| Crystal | Symmetry | Case | measured | Method | Remark | Result |
|---|---|---|---|---|---|---|
| SrY2Si2 | P4mm, #99 | - | - | PET-OMat-S (machine-learned potential) | - | G_Hill 7.49 GPa; polycrystalline Young's modulus (Hill) 20.70 GPa; elastic stiffness c11 63.80 GPa; elastic stiffness c12 6.23 GPa; elastic stiffness c13 21.80 GPa; elastic stiffness c33 37.15 GPa |
| In2GaAlSb4 | R3m, #160 | -1.5% axial strain along [11-20] at fixed cross-section | - | GGA-PBE | - | calculated bandgap 0.00 eV |
| L12 NbRu3 | Pm-3m, #221 | at 7.5 GPa | - | r²SCAN | - | volume 14.3 Å³/atom |
| AsCl3 | R-3, #148 | at 1 GPa | - | LDA | doubtful: it relaxed to a cell whose proportions differ from the given one's by over 8% | calculated minimum direct band gap 3.003 eV |
| In5GaTe2Se4 | P3m1, #156 | - | - | HSE06@PBE | doubtful: the gap is so narrow that the bands may be crossed or inverted | calculated bandgap 0.14 eV |
| Sc2MnS4Cl2 | I4/mmm, #139 | - | - | GGA-PBE | - | N(E) within ~0.2 eV of EF 0.547 states/eV per atom; spin polarisation of the electronic states near the Fermi level 93.03 %; maximum local spin moment 3.349 μB |
| Ir3Ge7-type Mo3Sb7 | - | at 2 GPa | - | GGA-PBE | - | volume 22.2 Å³/atom |
| NbWSe4 | P-6m2, #187 | +3.6% (0001) biaxial strain, out-of-plane dimension fixed | - | PBE+D3(BJ) | - | mean NN distance 2.589 angstrom; smallest first-neighbour distance of selenium 2.574 angstrom; largest Se–ligand distance in the first coordination shell 2.604 angstrom |
| GaB2N2P | Amm2, #38 | - | - | rVV10 | - | formation energy from the elements -0.25 eV/atom |
| SnZnSe2 | I4/mcm | - | - | GGA-PBEsol | - | formation energy from the elements -0.10 eV/atom |
| CsCl-type MgSc | - | CsCl-type input structure | - | WC | - | calculated bandgap 0.00 eV |
| Ca2HfRuO6 | C2/m | - | - | GGA-PBE | - | formation energy from the elements -2.59 eV/atom |
| InGaAlN3 | P3m1, #156 | (0001) biaxial strain, ε = -1.5% | - | GGA-PBE | - | volume 12.5 Å³/atom |
| Mo3WS8 | Pmm2, #25 | (010) biaxial strain, ε = +0.8% | - | PBE+D3(BJ) | - | largest Mo–ligand distance in the first coordination shell 2.412 angstrom; strain along the (010) plane normal -0.262 % |
| CaMg4Yb | P-6m2, #187 | - | - | GGA-PBEsol | 4f levels left out | calculated bandgap 0.00 eV |
| TiBiFe2O6 | R3, #146 | - | - | GGA-PBEsol | not the ground state | N(E) within ~0.2 eV of EF 0.578 states/eV per atom; spin polarisation of the electronic states near the Fermi level -98.58 %; maximum local spin moment 3.797 μB |
| Fe2GeO4 | Fd-3m | on the lattice of Co2GeO4 | Fe2GeO4 (Fd-3m): ordered moment = 3 μB (for Fe, give or take 0.1, in a non-coplanar order with six propagation vectors, by neutron diffraction, on a single crystal) | r²SCAN | - | N(E) within ~0.4 eV of EF 0.386 states/eV per atom; spin polarisation of the electronic states near the Fermi level -99.44 %; maximum local spin moment 3.629 μB |
| ZrGeO4 | P4/nbm | - | - | LDA | doubtful: it includes the strain energy of another functional's geometry | formation energy from the elements -2.92 eV/atom |
| ZnGePAs | I2_12_12_1, #24 | uniaxial [010] strain of -1% | - | SevenNet-l3i5 (machine-learned potential) | - | E_strain 0.329 meV/atom; axial stress under uniaxial loading (tensile positive) -0.480 GPa |
| Ga2O3 | R3m | on the lattice of Al2O3 | unstrained Ga2O3 (C2/m): band gap = 4.9 eV (direct) | GW (G₀W₀@PBE) | - | calculated bandgap 5.02 eV |
| YSc5N6 | P-3m1 | +2.4% biaxial strain in the (0001) plane | - | GGA-PBE | - | N(E) within ~0.4 eV of EF 0.037 states/eV per atom |
| YSc4InN6 | C2/m, #12 | - | - | GGA-PBEsol | without LO-TO splitting | highest Γ-point phonon frequency 613 1/cm |
| WP2 | C2/m, #12 | uniaxial [100] strain of -1.5% | WP2 (alpha, monoclinic OsGe2-type, C2/m): a = 8.49, b = 3.162, c = 7.456 Å (single crystal, single-crystal X-ray diffraction, on the paper's own axes); unstrained WP2 (α, C2/m): density = 9.3 g/cm³ | GGA-PBEsol | - | lattice constant a 8.335 angstrom; b lattice parameter 3.155 angstrom; c-axis length 7.463 angstrom; crystal density 9.498 g/cm^3; mean NN distance 2.367 angstrom; smallest first-neighbour distance of phosphorus 2.171 angstrom |
| Ga3Al2Sb2As3 | R3m, #160 | - | - | MACE-MPA-0 (machine-learned potential) | - | volume 26.2 Å³/atom |